- beryllium telluride [R-3m], arsenic substitutional on tellurium, 1/26 substitution: rVV10 theoretical largest Eg near the Fermi energy 1.814 eV, theoretical HOMO-LUMO energy gap ΔEHL 0.000 eV; vs lab value: undoped BeTe (zincblende, F-43m): band gap 2.7 eV
- HfVO4 [P2/c], neutral Li interstitial, 24-atom cell: HSE06 (remark: doubtful) theoretical largest Eg near the Fermi energy 1.269 eV
- MnSn [P6/mmm], (10-10) face, 12.3 Å thick film: PBEsol E_vac − EF 4.15 eV
- Rh5NiAl4 [P4/mmm], (110) surface, 8.4 Å film: HSE06 (remark: doubtful: it includes the strain energy of another functional's geometry) surface energy per unit area 2.03 J m⁻²
- Ni4Bi2Sb2As3P [P1]: HSE06 (remark: doubtful: it includes the strain energy of another functional's geometry) heat of formation -0.20 eV/atom
- anti-Th3P4-type Y4Sb3, indium substitutional on antimony, 1/12 substitution: PBEsol N(E) within ~0.4 eV of EF 0.845 states/eV per atom
- tristrontium diarsenide [Immm], (100) face, 6.8 Å thick film: r²SCAN E_vac − EF 2.97 eV
- Sc4N2Se3 [C2/m], oxygen substitutional on nitrogen, 1/6 substitution: SevenNet-0 (machine-learned potential) energy of substitution -3.30 eV